{"compound": "Rb2PdC2", "space_group": "P-3m1", "method": "GGA-PBE", "volume [Å³/atom]": 27.3, "measured": "volume 26.30 Å³/atom (diffraction)"}
{"compound": "Pd6AlBBi", "space_group": "P-6", "system": "-3.6% uniaxial strain along [0001]", "method": "LDA", "density of states within about 0.2 eV of the Fermi level [states/eV per atom]": 0.325}
{"compound": "Na2MoO4", "space_group": "Cmcm", "system": "on the lattice of Na2CrO4", "method": "B3LYP", "calculated smallest direct gap [eV]": 6.143, "measured": "unstrained Na2MoO4 (Fd-3m): optical gap 4.57 eV (absorption edge from [F(R)hv]^2 plot, UV-Vis diffuse reflectance)"}
{"compound": "CaGeP2", "space_group": "P3m1", "method": "PET-OMat-S (machine-learned potential)", "formation energy [eV/atom]": -0.24}
{"compound": "ordered CdS0.25Se0.25Te0.5", "space_group": "P3m1", "method": "PET-OMAD-S (machine-learned potential)", "formation energy [eV/atom]": -0.46}
{"compound": "ordered HgS0.5Se0.5", "space_group": "R-3m", "system": "on the lattice of Pb2SSe", "method": "GGA-PBE", "calculated band gap [eV]": 0.00}
{"compound": "10H-SiC", "space_group": "P3m1", "system": "+2% uniaxial strain along [1-100]", "method": "PET-OMAD-S (machine-learned potential)", "energy relative to the unstrained cell [meV/atom]": 5.626, "uniaxial stress, positive in tension [GPa]": 8.669}
{"compound": "A15 Zr3Au", "space_group": "Pm-3n", "system": "-1% biaxial strain in the (110) plane", "method": "r²SCAN", "density of states within about 0.2 eV of the Fermi level [states/eV per atom]": 0.943}
{"compound": "YLuAl2O6", "space_group": "I-42m", "method": "HSEsol", "calculated smallest direct gap [eV]": 5.367}
{"compound": "ordered Si0.5Ge0.5", "space_group": "P2_1/m", "system": "-2.4% biaxial strain in the (001) plane", "method": "GFN1-xTB (tight binding)", "lowest optical phonon at the zone centre (negative if imaginary) [cm⁻¹]": 64.06}
{"compound": "CaGeSn2O6", "space_group": "P4/mmm", "method": "MACE-MPA-0 (machine-learned potential)", "volume [Å³/atom]": 13.4}
{"compound": "NaBiSn2O6", "space_group": "P4mm", "system": "at 4.5 GPa", "method": "r²SCAN", "lattice constant a [Å]": 5.692, "lattice constant c [Å]": 4.045, "density [g/cm³]": 7.164, "mean distance to the nearest neighbour [Å]": 2.089, "shortest distance from Na to its first shell of neighbours [Å]": 2.578, "longest distance from Na to its first shell of neighbours [Å]": 2.872}
{"compound": "ScPtNiSi2", "space_group": "I4mm", "method": "MACE-MPA-0 (machine-learned potential)", "bulk modulus [GPa]": 136}
{"compound": "ordered SnS1.75Se0.25", "space_group": "Pm", "system": "+3% uniaxial strain along [100]", "method": "PBE+D3(BJ)", "lattice constant a [Å]": 6.576, "lattice constant b [Å]": 3.667, "lattice constant c [Å]": 11.56, "density [g/cm³]": 4.634, "mean distance to the nearest neighbour [Å]": 2.594, "shortest distance from Sn to its first shell of neighbours [Å]": 2.583}
{"compound": "ordered Hg0.25Zn0.75S", "space_group": "Pm", "system": "+2% biaxial strain in the (010) plane", "method": "r²SCAN", "longest distance from Zn to its first shell of neighbours [Å]": 2.401, "strain normal to the (010) plane [%]": -1.686}
{"compound": "FePtMn2", "space_group": "F-43m", "method": "GGA-PBE", "remark": "doubtful: it includes the strain energy of another functional's geometry", "formation energy [eV/atom]": 0.04}
{"compound": "Si3GeO8", "space_group": "R-3", "method": "rigid-ion Morse (force field)", "volume [Å³/atom]": 8.2}
{"compound": "SnC3O8", "space_group": "C2/m", "method": "GGA-PBE", "remark": "doubtful", "formation energy [eV/atom]": 0.21}
{"compound": "Ga2AlAs2Sb", "space_group": "Cm", "method": "PET-OMAD-S+D3(BJ) (machine-learned potential)", "volume [Å³/atom]": 23.8}
{"compound": "W3MoS8", "space_group": "P-6m2", "system": "+0.5% uniaxial strain along [1-100]", "method": "CHGNet 0.3.0+D3(BJ) (machine-learned potential)", "remark": "without LO-TO splitting", "highest zone-center phonon frequency [cm-1]": 421}
{"compound": "Sc2Ge2Se5", "space_group": "P-3m1", "method": "rev-vdW-DF2", "density [g/cm³]": 4.955, "mean distance to the nearest neighbour [Å]": 2.718, "lattice constant a [Å]": 3.913, "lattice constant c [Å]": 15.92, "mean distance from the Se site to its first shell of neighbours [Å]": 2.772}
{"compound": "ordered MoS1.5Se0.5", "system": "nanosheet, +1.5% uniaxial strain along a shortest lattice vector, other dimensions held", "method": "GGA-PBEsol", "remark": "doubtful", "ionization energy [eV]": 5.62}
{"compound": "CsRbNiF6", "space_group": "F-43m", "method": "GGA-PBEsol", "lowest optical phonon at the zone centre (negative if imaginary) [cm⁻¹]": 63.15}
{"compound": "HfZrAl3C4", "space_group": "P-6m2", "method": "GGA-PBEsol", "lattice constant a [Å]": 3.326, "lattice constant c [Å]": 22.04, "density [g/cm³]": 6.269, "mean distance to the nearest neighbour [Å]": 2.096}